MnCo2B4 (space group Immm, orthorhombic), magnetic configuration: parallel; DFT-PBEsol; atomic volume: 7.5 Å³/atom
C16H22Br6F2As2Sn (space group P-1, triclinic); rVV10; E_f: -0.30 eV per atom
ZrSnMoO6 (space group Cm, monoclinic); PET-OMat-S (machine-learned potential) (remark: doubtful: it relaxed to a cell whose proportions differ from the given one's by over 8%); lowest optical-branch frequency at the BZ center (negative for an imaginary mode): 103.1 cm^-1
La3InTe6 (space group R3m); PET-OMAD-S+D3(BJ) (machine-learned potential); atomic volume: 33.0 Å³/atom
AsP (space group C2/m, monoclinic); MS-B86bl (remark: doubtful: it relaxed to a cell whose proportions differ from the given one's by over 8%); calculated E_gap: 0.00 eV [measured: AsP (alloy, Cmce): band gap = 0.23 eV (FTIR absorption)]
Hf5Co (space group Cmmm, orthorhombic); PET-OMat-S (machine-learned potential); shear modulus (VRH average): 44.11 GPa; modulus of elasticity (Hill average): 116.8 GPa; Poisson's ratio (Hill): 0.325; polycrystalline longitudinal sound velocity: 3.597 km/s; speed of sound (shear waves, polycrystal): 1.833 km/s; elastic-constant Debye temperature T_D: 225.1 K
Na2SnBr4 (space group Cmmm, orthorhombic); DD-RSH-CAM; calculated E_gap: 4.32 eV
BaAgAlF6 (space group P312, trigonal); TPSS; onset energy of strong light absorption (abs. coeff. 10/μm): 6.603 eV; reflectance at 589 nm: 4.079 %; index of refraction at 589 nm: 1.506; extinction coefficient at 589 nm: 0.000; index of refraction at 193 nm: 1.775; extinction coefficient at 193 nm: 0.080
Mg6STe5 (space group P3m1); PET-MAD-S 1.6 (machine-learned potential); atomic volume: 31.7 Å³/atom
Nb2AlW12 (space group I4/m, tetragonal), strained +4.5% in shear between [110] and [001]; PET-MAD-S 1.6 (machine-learned potential); strain-induced change in total energy: 11.52 meV per atom; shear stress: 5.157 GPa
palmierite-type Ba3Nb2O8; MACE-MPA-0 (machine-learned potential); atomic volume: 18.4 Å³/atom [measured: volume = 17.29 Å³/atom (diffraction)]
NbPdSi (space group Pnma), +2% uniaxial strain along [100]; hybrid DFT (HSE06); density of states within about 0.4 eV of the Fermi energy: 0.415 states/eV per atom; strain-induced change in total energy: 3.412 meV per atom; uniaxial stress (+ tensile, − compressive): 3.695 GPa
Lu5Ru4In (space group P4/mmm, tetragonal), using the Sc5Ru4In cell parameters; DFT (r2SCAN); bulk modulus K: 174 GPa
Cd2HgSSe2 (space group Cmc21, orthorhombic); hybrid DFT (HSE06); atomic volume: 28.0 Å³/atom
Mo4SSe3Te4 (space group Cm); r2SCAN+rVV10; d_min(Te–first shell): 2.707 Å; distance from tellurium to the furthest atom in its first coordination sphere: 2.736 Å
CuInSn2O6 (space group R3, rhombohedral); r2SCAN+rVV10; calculated E_gap: 0.00 eV
C6H6N2O2 (space group Pna21, orthorhombic), under 2 GPa; rVV10; atomic volume: 8.4 Å³/atom [measured: C6H6N2O2 (Pna21) at ambient pressure: volume = 9.22 Å³/atom (100 K, diffraction)]
gadolinium orthogallate (space group Pm-3m, cubic), using the LaGaO3 cell parameters; DFT (LDA); calculated E_gap: 1.37 eV
Ni2W2Si3Ge (space group P4mm), +3% shear strain between [100] and [001]; GAM; density of states within about 0.2 eV of the Fermi energy: 0.717 states/eV per atom; strain-induced change in total energy: 3.936 meV per atom; shear stress: 3.484 GPa
SiGe (space group P-6m2, hexagonal); GFN1-xTB (tight binding); atomic volume: 23.2 Å³/atom
KNaMnH6 (space group F-43m, cubic); hybrid DFT (HSE06); net spin moment: 0.33 Bohr magnetons per atom
K2Ca2SbBi (space group P4mm, tetragonal); PET-OMAD-S (machine-learned potential); atomic volume: 38.7 Å³/atom
Y3TaS7 (space group Cmcm, orthorhombic); DFT (r2SCAN); harmonic average of the effective mass of holes over crystal directions: 0.817 m_e
PdNiAu6 (space group I4/mmm); DFT (r2SCAN); atomic volume: 16.4 Å³/atom
GaAl3SbPAs2 (space group Imm2, orthorhombic), ordered Imm2 structure with 100% unlike-atom pairs; hybrid DFT (HSE06); atomic volume: 23.8 Å³/atom
Y3ScO6 (space group R-3), +1.5% biaxial strain in the (10-10) plane; DFT (r2SCAN); strain-induced change in total energy: 4.918 meV per atom; mean in-plane stress σ_∥ (positive = tensile): 3.898 GPa
moissanite-6H (silicon carbide), initialized in the P63mc phase; DFT (r2SCAN) (remark: without LO-TO splitting); maximum zone-center phonon frequency (no LO-TO splitting): 955 cm^-1 [measured: SiC (3-layer polytype, F-43m): highest zone-centre phonon = 795 cm⁻¹ (Raman)]
ZrTiSi (space group P4/nmm); r2SCAN+rVV10; calculated E_gap: 0.00 eV
BS (space group P-3m1); DFT (LDA); atomic volume: 13.5 Å³/atom
PtHg4Cu3 (space group Pmmm, orthorhombic); rVV10; calculated E_gap: 0.00 eV
AgH2PO4 (space group Fdd2, orthorhombic); DFT-PBEsol; effective mass of electrons: 0.48 m_e
La12Sn3Al (space group P4/mmm, tetragonal); DFT-PBEsol; E_f: -0.45 eV per atom